{"compound": "Mn2CdSSe2", "space_group": "Imm2", "method": "DFT-PBEsol", "remark": "not the ground state", "magnetic moment [μB per atom]": 1.67}
{"compound": "cubic perovskite TiSrO3", "system": "strained +1.5% in shear between [001] and [110]", "measured": "unstrained TiSrO3 (Pm-3m): band gap = 3.2 eV (powder, photoelectrochemical photocurrent spectrum)", "method": "DFT-PBEsol", "calculated band gap [eV]": 1.78}
{"compound": "HgPbZn8Se6Te4", "space_group": "C2", "method": "DFT-PBEsol", "heat of formation [eV atom⁻¹]": -0.45}
{"compound": "Y3AgAs2Te2", "space_group": "P-4m2", "method": "optPBE-vdW", "cell volume per atom [Å3/atom]": 32.2}